Experiment gives MoPt2Si3 (Pmc21) a volume of 14.57 Å³/atom (293 K, diffraction).
Task: estimate the PET-OMAD-S (machine-learned potential) result for MoPt2Si3 [Pmc2_1].
Answer: volume per atom 14.5 A^3/atom

In the lab, unstrained NiCu2Zn (P4/mmm) shows a volume of 12.01 Å³/atom (diffraction).
Q: What does RPBE give for NiCu2Zn [P4/mmm] (-1% biaxial strain in the (001) plane)?
A: The volume per atom is 12.3 A^3/atom.

Task: estimate the PBE+U result for Rb2KNi3F9 [P4/mmm].
Answer: volume per atom 13.9 A^3/atom

Task: estimate the WC result for GeSb2S4 [I-4m2] (1 GPa).
Answer: volume per atom 22.8 A^3/atom

In experiments on unstrained Au3Cu (Pm-3m), the volume is 15.58 Å³/atom (diffraction).
Q: What does EAM (force field) give for Au3Cu [Pm-3m] (-1% uniaxial strain along [001])?
A: The volume per atom is 15.7 A^3/atom.

Q: What does SevenNet-0 (machine-learned potential) give for TaWCN [P3m1]?
A: The volume per atom is 10.9 A^3/atom.

Task: estimate the GGA-PBEsol result for MgZn5O6 [R3] ((10-10) biaxial strain, ε = -1.5%).
Answer: volume per atom 11.7 A^3/atom

Task: estimate the DFT-LDA result for ordered Hf0.25Zr0.75O2 [P-42m].
Answer: volume per atom 10.8 A^3/atom

Task: estimate the GGA-PBE result for ZrVC2 [R-3m].
Answer: volume per atom 10.9 A^3/atom

Task: estimate the MACE-MPA-0 (machine-learned potential) result for ScInO3 [R-3] ((0001) biaxial strain, ε = +0.5%).
Answer: volume per atom 13.6 A^3/atom

In the lab, unstrained Na3AlP2 (Ibam) shows a volume of 22.63 Å³/atom (diffraction).
Q: What does r²SCAN give for Na3AlP2 [C2/c] (-3% biaxial strain in the (001) plane)?
A: The volume per atom is 21.3 A^3/atom.

Q: What does GFN1-xTB (tight binding) give for ordered ZrS0.5Se1.5 [P3m1] (remark: doubtful: it relaxed to a cell whose proportions differ from the given one's by over 8%)?
A: The volume per atom is 23.1 A^3/atom.

Task: estimate the rev-vdW-DF2 result for GeSb2Te4 [I-4m2].
Answer: volume per atom 31.8 A^3/atom

Task: estimate the PET-OMat-S (machine-learned potential) result for Ni4GeSi3 [Pm] (+1.5% biaxial strain in the (001) plane).
Answer: volume per atom 12.7 A^3/atom

As measured, unstrained AlN (P63mc) has a volume of 10.43 Å³/atom (diffraction).
Q: What does rev-vdW-DF2 give for wurtzite aluminium nitride [P6_3mc] ((0001) biaxial strain, ε = +2.4%)?
A: The volume per atom is 10.9 A^3/atom.

Q: What does PET-MAD-S 1.6 (machine-learned potential) give for Li2Pb [Fm-3m]?
A: The volume per atom is 23.8 A^3/atom.